When GaBiO₃ [Cm] is calculated with HSE06, the calculated smallest direct gap is 4.218 eV.
We ran DD-RSH-CAM+SOC on Zn₂SrRbKSe₄ [Cm] and found that its calculated smallest direct gap is 3.378 eV.
We ran r2SCAN50 on Au₃CsSe₂ [P-3m1] (lattice fixed to that of CsAu₃Te₂) and found that its calculated smallest direct gap is 6.013 eV.
When Zn₂BaP₂ [P-3m1] is calculated with LDA, the calculated smallest direct gap is 0.722 eV.
When Mg₂CaP₂ [P-3m1] is calculated with HSE06, the calculated smallest direct gap is 3.216 eV.
We ran CAM-B3LYP+SOC on ordered SnS₀.₂Se₀.₄Te₀.₄ [I4mm] (lattice fixed to that of Pb₅SSe₂Te₂) and found that its calculated smallest direct gap is 2.595 eV.
When CClN [Pmmn] (pressure: 6 GPa) is calculated with HSE06+D3, the calculated smallest direct gap is 7.024 eV.
When F [R-3m] (at 1.5 GPa) is calculated with TASK, the calculated smallest direct gap is 3.643 eV.
When Mg₂BaP₂ [I4/mmm] is calculated with sX-LDA, the calculated smallest direct gap is 1.526 eV.
We ran r2SCAN on NaCN [Pnma] and found that its calculated smallest direct gap is 6.459 eV.
When K2Li2TiSe4 [C222] (+2.25% shear strain between [100] and [001]) is calculated with B3LYP, the calculated smallest direct gap is 3.078 eV.
We ran TASK on TiSi3C4 [P3m1] (+1.6% uniaxial strain along [0001]) and found that its calculated smallest direct gap is 1.883 eV.
When RbKNaRhH6 [P3m1] is calculated with HISS+SOC, the calculated smallest direct gap is 4.985 eV.
When BiSBr [P2₁/m] is calculated with LDA, the calculated smallest direct gap is 1.761 eV. As measured, BiSBr (Pnma) has a smallest direct gap of 2.03 eV (film, photothermal deflection spectroscopy).
When Sr2TeBr2 [R-3m] (+1.5% uniaxial strain along [0001]) is calculated with DD-RSH-CAM, the calculated smallest direct gap is 5.113 eV.
When FrRbAg2Te2 [P-3m1] (+2.25% shear strain between [11-20] and [1-100]) is calculated with rev-vdW-DF2, the calculated smallest direct gap is 0.296 eV.